Simulation summary

Task: estimate the r²SCAN result for ScO2H [R-3m].
Answer: mean atomic volume 10.0 Å³/atom

Q: What does r²SCAN give for tetragonal magnesium metaborate (MgB2O4) [I41/acd]?
A: The mean atomic volume is 15.1 Å³/atom.

Q: What does r²SCAN give for TiO2 [Pbcn]?
A: The mean atomic volume is 10.3 Å³/atom.
In experiments on TiO2 (P42/mnm), the volume is 10.39 Å³/atom (300 K, diffraction).

Q: What does HSE give for hexagonal AlGeO3 [P63/mcm]?
A: The mean atomic volume is 11.7 Å³/atom.

Task: estimate the GGA-PBEsol result for hexagonal V5CN4 [P-6m2].
Answer: mean atomic volume 8.5 Å³/atom

Task: estimate the HSE result for triclinic KCaVO4 [P-1].
Answer: mean atomic volume 18.8 Å³/atom

Task: estimate the r²SCAN result for rhombohedral Li4Al20O31 [R3].
Answer: mean atomic volume 9.0 Å³/atom

Task: estimate the optB86b-vdW result for trigonal Li2YCu2Te4 [P-3m1].
Answer: mean atomic volume 24.1 Å³/atom